Calculated properties

compound, symmetry, system, method, remark, result, expt.
monoclinic HfZrSe4, "C2/m, #12", "biaxial ε∥ = +1%, (100) plane", r2SCAN+rVV10, -, energy difference ΔE with respect to the unstrained lattice 2.213 meV/atom; half-trace of the in-plane stress tensor (compression negative) 1.375 GPa, -
TbTe2, P4/nmm, +1.5% biaxial strain in the (001) plane, PBEsol, -, electronic DOS in a window of about ±0.2 eV centered on the Fermi energy 2.726 states/eV per atom; spin polarization around the Fermi energy -93.43 %; max. atomic spin moment ms 5.664 μB; half-trace of the in-plane stress tensor (compression negative) 1.926 GPa, -
orthorhombic Mg3Zn4O7, "Imm2, #44", applied [010]–[100] shear of +2.25%, rigid-ion Morse (force field), -, energy difference ΔE with respect to the unstrained lattice 0.249 meV/atom; shearing stress (τ) 0.300 GPa, -
tetragonal Ag8O3S, "P-42m, #111", -, MACE-MPA-0 (machine-learned potential), doubtful: it relaxed to a cell whose proportions differ from the given one's by over 8%, wavenumber of the lowest-lying optical phonon at the Brillouin zone centre (negative if imaginary) 21.37 cm-1, -
cubic NiSc, "Pm-3m, #221", "biaxial ε∥ = -1.5%, (001) plane", WC, -, ⟨vF⟩ 6.074 10⁵ m/s, -
hexagonal Mg2CrB6, "P6/mmm, #191", -, PET-OMat-S (machine-learned potential), -, V/N 8.9 Å³/atom, -
brunogeierite (GeFe2O4), -, "biaxial ε∥ = +1.5%, (111) plane", PET-OMat-S (machine-learned potential), -, V/N 11.2 Å³/atom, unstrained GeFe2O4 (Fd-3m): volume 10.63 Å³/atom (diffraction)
trigonal GaAlN2, "P3m1, #156", -, PBE, -, Debye temperature derived from elastic moduli 726.9 K, -
trigonal GaAl2PAs2, "P3m1, #156", -, RPBE, -, V/N 23.5 Å³/atom, -
La2FeCoO6, P-1, +1.5% uniaxial strain along [100], PBEsol, -, max. atomic spin moment ms 3.547 μB; energy difference ΔE with respect to the unstrained lattice 1.698 meV/atom; uniaxial stress (tension positive) 3.409 GPa, -
tetragonal Mo3Al5, "P4/mmm, #123", applied [110]–[001] shear of +1.5%, LDA, -, electronic DOS in a window of about ±0.2 eV centered on the Fermi energy 0.661 states/eV per atom; energy difference ΔE with respect to the unstrained lattice 0.885 meV/atom; shearing stress (τ) 1.302 GPa, -
hexagonal Cs2Zn3N2Te, "P6/mmm, #191", -, AM05, -, effective mass of electrons 0.21 mₑ, -
tetragonal PbSrHf2O6, "P4/mmm, #123", -, PBE, -, theoretical electronic band gap 3.30 eV, -
ScGe2SbS5, -, "two-dimensional structure, biaxially strained in plane by +2%", RPBE, -, theoretical electronic band gap 0.89 eV, -
rhombohedral GaAl3O6, "R3, #146", -2% [0001] uniaxial strain, AM05, doubtful: it includes the strain energy of another functional's geometry, energy difference ΔE with respect to the unstrained lattice 0.004 meV/atom, -
monoclinic InAlS3, "Cm, #8", -, PBE+D3(BJ), without LO-TO splitting, highest-frequency Γ mode without LO–TO splitting 426 cm-1, -
orthorhombic PbH4, "Cmcm, #63", cell parameters taken from SnH4, RPBE, -, electronic DOS in a window of about ±0.2 eV centered on the Fermi energy 0.152 states/eV per atom, -
orthorhombic RhAgCu2, "Pmm2, #25", -, PET-OMat-S (machine-learned potential), -, Hill shear modulus 44.05 GPa; Hill-averaged Young's modulus 119.5 GPa; Voigt-Reuss-Hill Poisson ratio ν_VRH 0.356; vL (polycrystal) 4.450 km/s; polycrystalline transverse sound velocity 2.105 km/s; Debye temperature derived from elastic moduli 291.8 K, -
trigonal InGa3Al2As6, "P3m1, #156", "biaxial ε∥ = -1%, (11-20) plane", PET-OMAD-S (machine-learned potential), -, V/N 23.4 Å³/atom, -
tetragonal ScGaN2, "P4/mmm, #123", "biaxial ε∥ = +1%, (100) plane", PBE, -, energy difference ΔE with respect to the unstrained lattice 2.800 meV/atom; half-trace of the in-plane stress tensor (compression negative) 4.224 GPa, -
monoclinic HfSn3S7Se, "Pm, #6", +1% [100] uniaxial strain, optB88-vdW, -, V/N 24.0 Å³/atom, -
In2GaAlO6, Cm, -, SevenNet-l3i5 (machine-learned potential), -, bulk modulus K 107 GPa, -
trigonal CdZnS2, "P3m1, #156", "biaxial ε∥ = -1%, (11-20) plane", PBE, -, V/N 23.1 Å³/atom, -
tetragonal Ba3ZrHf2O9, "P4/mmm, #123", "biaxial ε∥ = +0.5%, (001) plane", PBEsol, -, static dielectric constant 52.2, -
orthorhombic FeCo2Sn3, "Cmmm, #65", -, AM05, -, electronic DOS in a window of about ±0.2 eV centered on the Fermi energy 1.067 states/eV per atom; spin polarization around the Fermi energy -61.89 %; max. atomic spin moment ms 1.377 μB, -
tetragonal CoZnTe2, "P-4m2, #115", -, PBEsol, -, max. atomic spin moment ms 1.587 μB, -
cubic MnFe2Si, "Fm-3m, #225", -2.4% [111] uniaxial strain, PBEsol, -, lattice parameter along the a axis 5.497 angstrom; density 7.792 g/cm^3; nearest-neighbor distance averaged over all atoms 2.329 angstrom; shortest Mn nearest-neighbour distance 2.340 angstrom; d_max from Mn to its first coordination shell 2.393 angstrom; average transverse strain 0.543 %, "unstrained MnFe2Si (L2_1 full Heusler, Fm-3m): a = 5.663 Å (300 K, powder XRD)"
HfVO4, Pc, -1% biaxial strain in the (001) plane, r²SCAN, -, lattice parameter along the a axis 4.816 angstrom; lattice parameter b 4.862 angstrom; lattice constant c 5.360 angstrom; density 7.804 g/cm^3; nearest-neighbor distance averaged over all atoms 1.887 angstrom; shortest O nearest-neighbour distance 1.802 angstrom, -
monoclinic HfSnGeSi3N8, "Pm, #6", 6 GPa, PBE, -, V/N 12.3 Å³/atom, -
trigonal HfMoTiN3, "P3m1, #156", -, PET-OMat-S (machine-learned potential), -, stiffness matrix element C44 166.4 GPa; Voigt-Reuss-Hill Poisson ratio ν_VRH 0.347; vL (polycrystal) 6.165 km/s; polycrystalline transverse sound velocity 2.984 km/s; Debye temperature derived from elastic moduli 455.5 K, -
CsCdBr3, P63/mmc, "+2% uniaxial strain along [11-20], other dimensions held", PBE, -, wavenumber of the lowest-lying optical phonon at the Brillouin zone centre (negative if imaginary) 11.72 cm-1; one-third of the trace of the high-frequency dielectric tensor 3.213; long-wavelength refractive index n∞ averaged over polarisation directions 1.793, "unstrained CsCdBr3 (P63/mmc): refractive index 1.76 (at 1000 nm, quoted in a review table)"
tetragonal titanium orthosilicate, "P-421m, #113", -, rigid-ion Morse (force field), -, bulk modulus K 259 GPa, -